DFT results

r²SCAN gives InBAsSb in Pmm2 (at 1.5 GPa) a maximum first-shell In–neighbour separation r_max of 2.898 Å and a volume change of -2.179 %.

LDA gives ordered GaP0.5As0.5 in No. 115 a volume per atom of 21.2 Å³/atom.

PBEsol predicts that Se2MoO9 in No. 65 (remark: doubtful) has a DOS near EF (about ±0.4 eV) of 0.269 states/eV per atom.

vdW-DF-C09 predicts that Ta2W2CN in P2/m has a theoretical electronic band gap of 0.00 eV.

PBE+U predicts that EuPt4Ga4 in No. 194 has a unit-cell parameter a of 4.331 Å and a lattice parameter c of 21.19 Å.

PBE predicts that In2GaAl5N8 in No. 156 (under biaxial strain of +1.6% in the (0001) plane, other dimensions fixed) has an average nearest-neighbour interatomic distance of 1.948 Å, a minimum first-shell distance around Ga of 1.963 Å and a maximum first-shell Ga–neighbour separation r_max of 2.005 Å.

PBE+D3(BJ) predicts that Bi2Te3-type In2Te3 in R-3m (+2.4% biaxial strain in the (0001) plane, other dimensions held) has an average nearest-neighbour interatomic distance of 2.987 Å, a minimum first-shell distance around Te of 2.939 Å and a maximum first-shell Te–neighbour separation r_max of 3.181 Å.

Tersoff (force field) predicts that wurtzite GaN in P63mc (-0.75% biaxial strain in the (0001) plane) has a volume per atom of 11.3 Å³/atom. When unstrained GaN (P63mc) is measured, the volume is 11.52 Å³/atom (diffraction).

rev-vdW-DF2 predicts that MnNbSe4 in No. 187 has a DOS near EF (about ±0.2 eV) of 0.848 states/eV per atom, a spin polarization near the Fermi level of -25.94 % and a maximum local spin moment of 2.464 μ_B.

PBEsol gives ZrRuN2 in No. 166 a unit-cell parameter a of 3.286 Å, a lattice parameter c of 13.26 Å, a volumetric mass density of 8.849 g/cm³, an average nearest-neighbour interatomic distance of 2.173 Å, a minimum first-shell distance around Ru of 2.148 Å and a maximum first-shell Ru–neighbour separation r_max of 2.148 Å.

rSCAN predicts that NbWTi2O8 in Pm has a DOS near EF (about ±0.4 eV) of 0.409 states/eV per atom.

r²SCAN predicts that RuCoNi2Ge4 in No. 6 ((001) biaxial strain, ε = +3%) has a DOS near EF (about ±0.4 eV) of 0.414 states/eV per atom, an E_strain of 20.46 meV/atom and a ⟨σ∥⟩ (tension positive) of 7.699 GPa.

PBE predicts that CuPt-ordered Ga0.5Al0.5As in No. 160 has a unit-cell parameter a of 4.068 Å, a lattice parameter c of 19.92 Å, a volumetric mass density of 4.303 g/cm³, an average nearest-neighbour interatomic distance of 2.487 Å, a minimum first-shell distance around Ga of 2.496 Å and a maximum first-shell Ga–neighbour separation r_max of 2.500 Å.

PBE predicts that Tl2SbBi in No. 123 (remark: doubtful) has a ⟨vF⟩ of 6.584 10⁵ m/s.

HSE06 predicts that a sheet of HfTiAs2Br2 (biaxially strained in plane by +4%) (remark: doubtful) has an electron affinity of 3.68 eV.

PBE+D3(BJ) gives wurtzite AlN in No. 186 a lowest zone-centre optic mode frequency (negative when imaginary) of 235.0 cm-1.

PBE gives Zn2SnGeO6 in No. 146 ((10-10) biaxial strain, ε = -1.5%) a volume per atom of 10.6 Å³/atom.

PET-OMAD-S+D3(BJ) (machine-learned potential) gives Cu2O in Pn-3m (+3% biaxial strain in the (001) plane) (remark: without LO-TO splitting) a maximum zone-center phonon frequency (no LO-TO splitting) of 696 cm-1. Measurements on unstrained Cu2O (cuprite, Pn-3m) find a highest zone-centre phonon of 605 cm⁻¹ (single crystal, infrared reflectance with Kramers-Kronig transformation).

r²SCAN predicts that beta-NaS in P63/mmc (+2% biaxial strain in the (0001) plane) has a CBM effective mass of 0.59 m_0.

PBE+U predicts that TlNiGaF6 in P-31c has an enthalpy of formation of -2.44 eV/atom.

r²SCAN+SOC gives CsCl-type SiRu a Hill-averaged shear modulus GH of 123.7 GPa, a Hill Young's modulus EH of 323.7 GPa, a stiffness matrix element C11 of 554.8 GPa, a stiffness matrix element C12 of 145.9 GPa, a stiffness matrix element C44 of 87.24 GPa and a polycrystalline Poisson's ratio ν (Hill average) of 0.309.

LDA gives Pt in No. 225 a compression modulus of 312 GPa. Measurements on it find a bulk modulus of 278.3 GPa (298 K, isothermal).

PBEsol0 gives SnF2 in No. 92 ((110) biaxial strain, ε = +2%) (remark: doubtful: it includes the strain energy of another functional's geometry) an E_strain of 5.003 meV/atom.

PBEsol predicts that NiFe7B4 in No. 35 has a DOS near EF (about ±0.4 eV) of 0.819 states/eV per atom, a spin polarization near the Fermi level of -11.82 % and a maximum local spin moment of 1.864 μ_B.